Computed values

Within MACE-MPA-0 (machine-learned potential), Na2SnCSbO7 in P21/m is found to have an atomic volume of 16 Å³/atom.
Within PBEsol, Zn2SSe in Pmc21 is found to have a density ρ of 4.829 g/cm3, an average nearest-neighbor distance ⟨d_NN⟩ of 2.352 Å, a cell parameter a of 3.882 Å, a unit-cell edge length b of 6.723 Å, a cell length c of 6.373 Å and an average Zn-site bond length (4 nearest neighbors) of 2.382 Å.
α-MgCl2 in R-3m was studied in r2SCAN+D3(BJ)-ATM, where its orientationally averaged effective hole mass (harmonic average) equals 1.365 m₀.
Within AM05, vacancy-ordered double perovskite Rb2SnCl6 ([110] axis strained uniaxially by +3%) (remark: doubtful) is found to have an orientationally averaged effective hole mass (harmonic average) of 1.706 m₀.
Zr3Si3P8 in P-6 (at 5 GPa) was studied in PBE, where its average DOS within approximately ±0.4 eV of the Fermi level equals 0.364 states/eV per atom.
Within PET-OMAD-S (machine-learned potential), tetragonal BaTiO3 in P4mm (biaxial ε_∥ = +1%, (001) plane) is found to have an atomic volume of 13 Å³/atom. As measured, unstrained BaTiO3 (P4mm) has a volume of 12.86 Å³/atom (diffraction).
Within LDA (VWN), LaMnZn2 in P4/mmm is found to have an average DOS within approximately ±0.2 eV of the Fermi level of 0.813 states/eV per atom, a mean magnitude of the group velocity on the Fermi surface of 3.439 10⁵ m/s, a spin polarization near the Fermi level of -16.51 % and a highest spin moment of any atom of 3.202 μ_B.
Within PET-OMat-S (machine-learned potential), TiMo3 in Fm-3m is found to have a single-crystal elastic constant C44 of 69.41 GPa, a largest normal-mode wavenumber at the simulation cell's Brillouin-zone center of 280.9 cm^-1, a ν_H of 0.377, a longitudinal sound velocity v_l (polycrystalline) of 5.722 km s⁻¹, a transverse wave speed c_T in a polycrystalline solid of 2.539 km s⁻¹ and a Debye temperature from elastic constants of 340.7 K.
CaGe2O5 in P-1 (-1.5% uniaxial strain along [010]) was studied in revPBE+D3(BJ), where its orientationally averaged effective hole mass (harmonic average) equals 2.957 m₀.
Na2SeO4 in Fddd ([001] axis strained uniaxially by +1.6%) was studied in LAK, where its theoretical lowest direct band-gap energy E_dir equals 4.022 eV.
Within LDA, Ta2Cr3NbC6 in Pmmm ([010] axis strained uniaxially by +1.5%) is found to have an average DOS within approximately ±0.4 eV of the Fermi level of 0.692 states/eV per atom, a spin polarization near the Fermi level of 34.76 % and a highest spin moment of any atom of 1.625 μ_B.
Within PET-OMat-S (machine-learned potential), Ba2TiOF6 in Cc ([010] axis strained uniaxially by +3%) is found to have a strain energy per atom of 2.385 meV/atom and a uniaxial stress σ (positive in tension) of 1.534 GPa.
Within PET-OMat-S (machine-learned potential), Ga6N5As in Cm is found to have a bulk modulus B_0 of 129 GPa.
α-Ga2O3 in R-3c was studied in LDA, where its density ρ equals 6.615 g/cm3, its average nearest-neighbor distance ⟨d_NN⟩ equals 1.911 Å, its cell parameter a equals 4.950 Å, its cell length c equals 13.31 Å and its average Ga-site bond length (6 nearest neighbors) equals 1.983 Å. Experimentally, it has a density of 6.4762 g/cm³ (α (corundum), 297 K, X-ray density) and a = 4.98, c = 13.49 Å (corundum type).
SrHfMoO6 in F-43m was studied in PET-MAD-S 1.6 (machine-learned potential), where its softest optical mode frequency at q = 0 (negative if unstable) equals -81.46 cm^-1.
Within optB88-vdW, YScInN3 in C2/m (remark: doubtful: it includes the strain energy of another functional's geometry) is found to have a ΔH_f of -1.5 eV per atom.
Within PBE, CoPtPdNi in Cmmm is found to have an atomic volume of 13 Å³/atom.
Within r2SCAN, NbHfO4 in Cmmm is found to have a theoretical band gap E_g of 0.0 eV.
Within PBE, PdNiSi in F-43m is found to have a density ρ of 7.314 g/cm3, an average nearest-neighbor distance ⟨d_NN⟩ of 2.424 Å, a cell parameter a of 5.598 Å and an average Pd-site bond length (4 nearest neighbors) of 2.424 Å.
CsCl-type LiAg in Pm-3m was studied in PET-OMat-S (machine-learned potential) (remark: without LO-TO splitting), where its maximum zone-center phonon frequency (no LO-TO splitting) equals 307 cm^-1.
Pb2HfTiO6 in P4mm (biaxial ε_∥ = -1.5%, (001) plane) was studied in LDA, where its strain along the (001) plane normal equals 2.035 %.
Within SevenNet-l3i5 (machine-learned potential), TiCoIr in Imma is found to have a Voigt–Reuss–Hill shear modulus of 61.77 GPa, a VRH Young's modulus of 168.2 GPa, a ν_H of 0.362, a longitudinal sound velocity v_l (polycrystalline) of 4.923 km s⁻¹, a transverse wave speed c_T in a polycrystalline solid of 2.292 km s⁻¹ and a Debye temperature from elastic constants of 318.2 K.
Rb2PbCl6 in Fm-3m was studied in PBEsol, where its atomic volume equals 29 Å³/atom. When it is measured, the volume is 29.46 Å³/atom (diffraction).
kesterite-type Cu2ZnSnSe4 (biaxial ε_∥ = +2%, (001) plane) was studied in PET-OMat-S+D3(BJ) (machine-learned potential), where its atomic volume equals 23 Å³/atom. In the lab, unstrained Cu2ZnSnSe4 (I-42m) shows a volume of 22.93 Å³/atom (diffraction).
Within PBE, TiFe6Ge6 in P6/mmm is found to have an average DOS within approximately ±0.4 eV of the Fermi level of 0.880 states/eV per atom, a spin polarization near the Fermi level of -16.76 % and a highest spin moment of any atom of 1.852 μ_B. As measured, it has an ordered moment of 1.68 μB (for Fe, 2 K, powder neutron diffraction).
FeCo7 in Fmmm was studied in PBE, where its atomic volume equals 11 Å³/atom.
Within PBEsol, SbO2 in I41/amd is found to have an average DOS within approximately ±0.2 eV of the Fermi level of 0.230 states/eV per atom.
Within r2SCAN, ScTaO4 in I-4m2 ([100] axis strained uniaxially by -3%) is found to have an atomic volume of 13 Å³/atom.
Within PBE, Mg2SiGeO6 in Cm is found to have a cell parameter a of 11.03 Å, a unit-cell edge length b of 2.911 Å, a cell length c of 6.437 Å, a density ρ of 4.090 g/cm3, an average nearest-neighbor distance ⟨d_NN⟩ of 1.829 Å and a cell angle beta (conventional cell) of 105.5 degrees.
Within r2SCAN, TiSnO4 in P21 (remark: doubtful: it includes the strain energy of another functional's geometry) is found to have a ΔH_f of -2.3 eV per atom.
In2Ga3PSb4 in R3m (biaxial ε_∥ = -2%, (10-10) plane) was studied in PBE, where its theoretical band gap E_g equals 0.0 eV.
PbGe5C6 in P3m1 was studied in PBE0@PBE, where its theoretical band gap E_g equals 2.4 eV.